compound; symmetry; system; theory; remark; cell volume per atom [Å3/atom]; measured
B2 nickel monoaluminide; -; -; DFT (PBE); -; 12.1; volume 11.96 Å³/atom (diffraction)
TlGa3AlP5; R3m; -; DFT (PBEsol); -; 21.4; -
Pt2InAs; Pmn2_1; -; PET-OMAD-S (machine-learned potential); -; 17.7; -
WGeSi; Amm2; +1% [010] uniaxial strain; SevenNet-l3i5 (machine-learned potential); -; 14.5; -
WMo3N4; P-3m1; -0.75% uniaxial strain along [0001]; DFT (r2SCAN); -; 10.0; -
SbMnO3; I4mm; -; rev-vdW-DF2; -; 12.3; -
CaHfAs2; R-3m; (0001) plane strained biaxially by +0.5%; rev-vdW-DF2; -; 22.9; -
zinc metasilicate; Cm; -; DFT (PBEsol); -; 10.0; ZnSiO3 (C2/c): volume 11.05 Å³/atom (diffraction)
L12 AgPt3; Pm-3m; -3% uniaxial strain along [001]; DFT (PBEsol); -; 15.2; unstrained AgPt3 (Pm-3m): volume 14.83 Å³/atom (diffraction)
CdSn3O4; Pmm2; -; PBE+D3(BJ); -; 17.2; -
B2NAs; Cmm2; -; GFN1-xTB (tight binding); -; 13.3; -
Mg3Cu2O4Cl2; I4/mmm; at p = 12 GPa; DFT-LDA; -; 10.9; -
RhCu2Al3; Fmm2; at p = 10 GPa; PET-OMat-S (machine-learned potential); -; 13.1; -
palladium monosilicide; P6_3/mmc; -; DFT (PBE); -; 15.9; PdSi (Pnma): volume 14.51 Å³/atom (diffraction)
RuAl2Co; Fm-3m; at 5 GPa; DFT (PBE); -; 12.3; -
rock-salt InAs; Fm-3m; -; DFT (r2SCAN); -; 23.0; InAs (F-43m): volume 27.79 Å³/atom (diffraction)
hcp Zn; P63/mmc; -1% uniaxial strain along [0001]; PBE+D3(BJ); -; 14.5; unstrained Zn (P63/mmc): volume 15.21 Å³/atom (diffraction)
CrNiP2; P-3m1; -; DFT (PBEsol); -; 12.1; -
Co7Pd3; P3m1; -; EAM (force field); -; 12.4; -
CrTiCN; R3m; (0001) plane strained biaxially by -1%; PET-OMat-S (machine-learned potential); not the ground state; 9.3; -
MnAl3; Pm-3m; -; BLYP; -; 15.0; -
GeSn2C2; R3m; -; vdW-DF; -; 19.3; -
2H-WSe2; P63/mmc; +1.2% biaxial strain in the (0001) plane; PET-OMat-S+D3(BJ) (machine-learned potential); -; 20.3; unstrained WSe2 (P63/mmc): volume 20.26 Å³/atom (diffraction)
Si2CGe; Cm; -; PET-OMAD-S (machine-learned potential); -; 15.0; -
ZrRu3C; Pm-3m; at 6 GPa; PBE+rVV10L; -; 13.3; -
CuZr; Cm; -; revPBE; -; 17.9; -
BiMn2SbO6; R3; -; DFT (PBEsol); -; 12.1; -
HfSiC2; P-4m2; -; DFT-LDA; -; 12.7; -
ordered W0.5Mo0.5O3; P4mm; (001) plane strained biaxially by +2%; PET-OMAD-S (machine-learned potential); -; 14.3; -
NbMo; Cmmm; -; DFT-LDA; -; 15.9; -
GeSi2; I-4m2; -0.5% biaxial strain in the (001) plane; DFT (PBEsol); -; 20.9; -
titanium dioxide; P4_2/nmc; at p = 8 GPa; DFT (PBEsol); -; 9.3; TiO2 (P42/mnm) at ambient pressure: volume 10.41 Å³/atom (diffraction)